{"formula": "zinc-blende GaAs", "sg": "F-43m", "case": "+3% uniaxial strain along [001]", "xc": "DFT-PBEsol", "theoretical minimum vertical band gap [eV]": 0.205, "expt.": "unstrained GaAs (sphalerite, F-43m): band gap = 1.43 eV (at Γ)"}
{"formula": "ordered Mg3Sb0.5As1.5", "sg": "Cm", "xc": "PET-OMAD-S (machine-learned potential)", "cell volume per atom [A^3/atom]": 22.2}
{"formula": "HfNbGe2", "sg": "P4/mmm", "xc": "DFT-PBEsol", "D_calc [g/cm^3]": 9.396, "average nearest-neighbor distance ⟨dNN⟩ [Å]": 2.639, "a [Å]": 3.735, "unit cell dimension c [Å]": 5.278, "average Ge-site bond length (6 nearest neighbors) [Å]": 2.640}
{"formula": "LaAuGe", "sg": "P63mc", "case": "+0.75% biaxial strain in the (0001) plane", "xc": "DFT-PBE", "remark": "doubtful", "DOS near EF (about ±0.2 eV) [states/eV per atom]": 0.117}
{"formula": "cubic boron arsenide", "sg": "F-43m", "case": "under 5 GPa", "xc": "DFT-HSE06", "theoretical minimum vertical band gap [eV]": 4.184, "expt.": "BAs (F-43m) at ambient pressure: smallest direct gap = 4.12 eV (298 K, ellipsometry)"}
{"formula": "nickel monoboride (NiB)", "sg": "Pnma", "xc": "WC", "DOS near EF (about ±0.2 eV) [states/eV per atom]": 0.404}
{"formula": "L11 PtCu", "sg": "R-3m", "case": "+4.5% uniaxial strain along [0001]", "xc": "DFT-r2SCAN", "theoretical electronic band gap [eV]": 0.00}
{"formula": "B3 beryllium selenide", "case": "under 6 GPa", "xc": "PET-OMat-S (machine-learned potential)", "lattice thermal conductivity (κxx + κyy + κzz)/3 at room temperature [W m-1 K-1]": 133.3, "direction-averaged lattice contribution to the thermal conductivity at room temperature with every element isotopically pure [W m-1 K-1]": 311.7}
{"formula": "Rb", "sg": "Im-3m", "xc": "DFT-r2SCAN", "DOS near EF (about ±0.2 eV) [states/eV per atom]": 0.824, "mean Fermi velocity ⟨vF⟩ [10⁵ m/s]": 8.164}
{"formula": "Sr2PdS3", "sg": "Immm", "xc": "DFT-r2SCAN", "cell volume per atom [A^3/atom]": 24.0}
{"formula": "HfSiC2", "sg": "R3m", "xc": "GW (G0W0@PBE)", "theoretical minimum vertical band gap [eV]": 1.746}
{"formula": "Li2CuP", "sg": "P6_3/mmc", "xc": "PET-OMAD-S (machine-learned potential)", "lowest zone-centre optic mode frequency (negative when imaginary) [1/cm]": -92.20}
{"formula": "In", "sg": "I4/mmm", "case": "+1.5% biaxial strain in the (001) plane", "xc": "DFT (LDA)", "DOS near EF (about ±0.2 eV) [states/eV per atom]": 0.453, "mean Fermi velocity ⟨vF⟩ [10⁵ m/s]": 14.74, "ħω_p (directional average) [eV]": 10.43, "ab-plane unscreened plasma frequency [eV]": 10.53, "Drude plasma frequency for light polarized along c [eV]": 10.22, "ρ0λ averaged over transport directions [10⁻¹⁶ Ω m²]": 7.187, "expt.": "unstrained In (I4/mmm): plasma energy = 10.9 eV (unrestricted Drude plus two-Lorentz fit)"}
{"formula": "NiAl2", "sg": "P-3m1", "xc": "DFT-r2SCAN", "cell volume per atom [A^3/atom]": 13.5}
{"formula": "B20 rhenium monosilicide", "xc": "WC", "DOS near EF (about ±0.2 eV) [states/eV per atom]": 0.647}
{"formula": "K4ClF3", "sg": "Pm-3m", "xc": "HSE06@PBE", "theoretical electronic band gap [eV]": 7.47}